Simulation summary

Formula & Symmetry & Case & Theory & Remark & Calculated energy gap [eV] & lab value \\
\hline
GeSiC$_{2}$ & R3m & ε$_{biax}$ = -0.5% in the (11-20) plane & GLLB-SC & - & 2.5 & - \\
Sn$_{3}$GeS$_{8}$ & - & 2D sheet, uniaxial ε = +1% along the shortest lattice translation & HSE06 & - & 2.0 & - \\
zinc metastannate & R32 & ε$_{biax}$ = -1% in the (0001) plane & PBEsol+D3 & - & 1.0 & ZnSnO3 (phase not stated): band gap 3.5 eV (1e+20 carriers per cm³) \\
chalcopyrite cadmium silicon arsenide & - & - & PBEsol & - & 0.6 & band gap 1.52 eV (chalcopyrite, 300 K, direct, undoped) \\
cubic potassium antimonide & Fm-3m & at 1 gigapascals & HSEsol & doubtful: the step to a band edge, which was taken from another method's bands, may not hold here & 1.7 & K3Sb (cubic, Fm-3m): band gap 1.4 eV (p-type photocathode) \\
tetragonal thallium indium ditelluride & I4/mcm & [100], [001] shear strain component = +4.5% & HSE06@PBE & - & 1.0 & unstrained TlInTe2 (I4/mcm): band gap 0.86 eV (indirect) \\
InGaSb$_{2}$ & P3m1 & uniaxially strained by -1% along [11-20] & PBE & - & 0.0 & unstrained Ga0.5In0.5Sb (alloy, F-43m): band gap 0.34 eV \\
cubic mercury telluride & F-43m & - & BLYP+D3(BJ) & - & 0.0 & band gap 0.0 eV (zincblende, 298 K, zero-gap, direct) \\
NbWMo$_{2}$Se$_{8}$ & P-6m2 & [1-100] axis strained by +1.5%, remaining dimensions unchanged & r²SCAN+rVV10 & - & 0.0 & - \\
Rb$_{4}$TiSe$_{4}$ & P-43m & lattice parameters set to Cs$_{4}$TiSe$_{4}$ values & HSE06 & - & 3.2 & - \\
CdPbSTe & R3m & - & HSE06 & - & 0.7 & - \\
Al$_{2}$PAs & P-4m2 & ε$_{biax}$ = -1.2% in the (001) plane & HSE06@PBE & - & 1.8 & - \\
cubic perovskite lead metastannate & - & at 7.5 gigapascals & HSE06 & - & 3.6 & PbSnO3 (Fd-3m) at ambient pressure: band gap 2.8 eV (powder, UV-vis diffuse reflectance) \\
ZrSn$_{2}$S$_{6}$ & - & 2D sheet, under an in-plane biaxial strain of +1% & PBEsol & - & 0.9 & - \\
Sn$_{2}$CO$_{6}$ & C222 & at 6 gigapascals & HSE06@PBE & - & 3.4 & - \\
YInGa4N6 & Cm & - & HSE06@PBE & doubtful: the step to a band edge, which was taken from another method's bands, may not hold here & 2.4 & - \\
Ge$_{2}$Si$_{3}$ & R3m & under biaxial strain of +2.4% in the (0001) plane, other dimensions fixed & PBE & - & 0.4 & - \\
TaNb & Cmmm & [010], [001] shear strain component = +1.5% & PBE & - & 0.0 & - \\
SnSiO$_{4}$ & P-3m1 & lattice parameters set to GeSiO$_{4}$ values & HSE06 & - & 4.8 & - \\
Li$_{2}$TiWO$_{6}$ & R3 & at 3 gigapascals & HSEsol & - & 5.0 & - \\
LiBaB3S6 & Cc & +1% biaxial strain in the (001) plane & HSE06@PBE & - & 3.9 & - \\
In4As3Sb & Amm2 & -4.5% biaxial strain in the (001) plane & PBEsol & - & 0.0 & - \\
2H-silicon carbide & P6$_{3}$mc & - & GW (G₀W₀@PBE) & - & 3.1 & band gap 3.2 eV (2H) \\
Al$_{5}$N$_{2}$P$_{2}$As & I-4m2 & - & PBEsol & - & 0.0 & - \\
Ca$_{2}$SSe & P-6m2 & - & PBEsol+D3(BJ) & - & 2.4 & - \\
B$_{4}$N$_{3}$P & P3m1 & - & MS2 & - & 0.0 & - \\
YLuSi$_{2}$O$_{7}$ & C2 & uniaxially strained by +1.5% along [010] & RPBE & - & 5.1 & - \\
FeRu & P4/mmm & uniaxially strained by +0.5% along [100] & PBEsol & doubtful & 0.0 & - \\
rock-salt RbCl & Fm-3m & - & PBE0 & - & 7.0 & band gap 8.3 eV \\
LiLaHfTiO$_{6}$ & F-43m & - & RPBE & - & 2.6 & - \\
PbHg$_{4}$S$_{5}$ & Imm2 & ε$_{biax}$ = +2% in the (100) plane & HSE06@PBE & - & 1.3 & - \\
w-boron arsenide & - & - & revTPSS & - & 1.0 & BAs (cubic (zinc blende), F-43m): band gap 1.82 eV (single crystal, 300 K, UV-visible absorption) \\